Computed values

r2SCAN meta-GGA run on ordered SnSi1.5Ge0.5C2 (No. 160) (remark: doubtful: it includes the strain energy of another functional's geometry) finished: E_f = 0.4 eV atom⁻¹
DFT (PBEsol) run on ordered Ge0.125Sn0.875 (No. 215), In_Ge, 1 in 4 finished: DOS within ~0.4 eV of EF = 0.146 states/eV per atom
PET-OMat-S (machine-learned potential) run on (101)-oriented HfNbO4 surface (No. 123), 5.8 Å film finished: γ_surf = 0.8 J/m^2
DFT (PBEsol) run on (010)-oriented ordered Sb2Se1.5Te1.5 surface (No. 12), 6.2 Å film finished: mean nearest-neighbour (NN) spacing = 2.743 Å, separation of the film's two opposite outermost atomic planes = 4.443 Å, closest atom–atom distance = 2.582 Å
PET-OMat-S (machine-learned potential) run on ordered Ga0.5Al0.5As0.25Sb0.75 (No. 8) finished: Debye temperature (elastic) = 275.7 K
DFT (PBEsol) run on ferroelectric LiNbO3 (R3c) finished: mean atomic volume = 11 Å3/atom [experimental value: volume 10.61 Å³/atom (293 K, diffraction)]
PBE+D3(BJ) run on ordered W0.5Mo0.5S0.25Se1.75 (No. 8) finished: lattice parameter a = 26.02 Å, unit-cell parameter b = 3.262 Å, c-axis length = 5.647 Å
AM05 run on Sc2TaNbN4 (P-6m2), (11-20) surface, 7.7 Å film finished: electron work function = 2.9 eV
DFT (PBEsol) run on tin, film, in (100) orientation,, about 9 Å thick, with Al for the outermost Sn finished: calculated bandgap = 0.0 eV
r2SCAN meta-GGA run on (001)-oriented niobium digermanide surface (No. 139), 4.2 Å film (remark: doubtful: it includes the strain energy of another functional's geometry) finished: γ_surf = 1.2 J/m^2
PET-OMAD-S+D3(BJ) (machine-learned potential) run on CuPt-type In0.5Ga0.5P, Si_P (next to 1 P), 1 in 14 finished: substitutional energy = 1.0 eV
PBEsol+D3(BJ) run on BAl3P2As2 (No. 156), neutral V_P (next to 4 Al), 32-atom cell, from the pure elements finished: ΔEf = 3.7 eV